Simulation summary

According to SevenNet-l3i5 (machine-learned potential), tetragonal BaPtTe (space group No. 109) has a highest zone-centre vibration of the computed cell of 142.6 cm⁻¹.
At the PET-OMAD-S+D3(BJ) (machine-learned potential) level, monoclinic BaZrAsPO₈ (space group No. 8) (-2.4% equibiaxial strain in (001)) shows an energy relative to the unstrained cell of 6.356 meV/atom and a mean in-plane stress, positive in tension of -2.866 GPa.
According to r2SCAN, CoCu2In2 (space group P3m1) (at 4 GPa) has a density of states within about 0.2 eV of the Fermi level of 0.401 states/eV per atom.
According to HSE06, tetragonal Cd₂GeS₄ (space group No. 82) (fixed Cd₂GeSe₄ cell) has a mean distance to the nearest neighbour of 2.355 Å and a mean distance from the S site to its 3 nearest neighbours of 2.493 Å.
According to PBEsol, rhombohedral FrBe₂BO₃F₂ (space group No. 155) (+2% equibiaxial strain in (0001)) has a static dielectric constant of 5.7.
According to OFR2, zircon-type HfSiO₄ (+3% equibiaxial strain in (001)) has a theoretical smallest direct gap of 5.430 eV.
According to r2SCAN, monoclinic AlGa₃N₃As (space group No. 8) has a formation energy of -0.46 eV per atom.
According to PBE0, InAlS2 (space group C2) has a theoretical band gap of 2.51 eV.
At the r2SCAN level, trigonal MnHfN₂ (space group No. 156) (fixed ZnHfN₂ cell) shows a density of states within about 0.2 eV of the Fermi level of 0.138 states/eV per atom, a spin polarisation near the Fermi level of 44.94 % and a largest spin moment on one atom of 3.921 μB.
According to HSE06, trigonal CsKPbF₆ (space group No. 156) (-2% equibiaxial strain in (0001)) has a theoretical smallest direct gap of 5.676 eV.
According to HSE06, CsKSe (space group P4/nmm) (on the lattice of CsKS) has a theoretical smallest direct gap of 3.255 eV.
At the rigid-ion Morse (force field) level, Ca2CoO3 (space group Immm) (remark: doubtful: it relaxed to a cell whose proportions differ from the given one's by over 8%) shows a lowest optical phonon at the zone centre (negative if imaginary) of -119.7 cm⁻¹.
According to PBEsol, AgPSe (space group Pnma) has a lowest optical phonon at the zone centre (negative if imaginary) of -64.02 cm⁻¹.
At the r2SCAN level, monoclinic CaAl₂O₄ (space group No. 11) shows a mean electronic relative permittivity of 3.083 and a long-wavelength refractive index (mean over directions) of 1.756. Measurements on CaAl2O4 (P21/c) find a refractive index of 1.643 (at 589 nm, single value).
According to PBEsol, cubic Cs₂O (space group No. 225) has a volume of 29.6 Å³ per atom. Measurements on Cs2O (R-3m) find a volume of 33.10 Å³/atom (diffraction).
According to r2SCAN, Zn2Ga2Sn2Sb5P (space group C2) has a lowest optical phonon at the zone centre (negative if imaginary) of 44.27 cm⁻¹.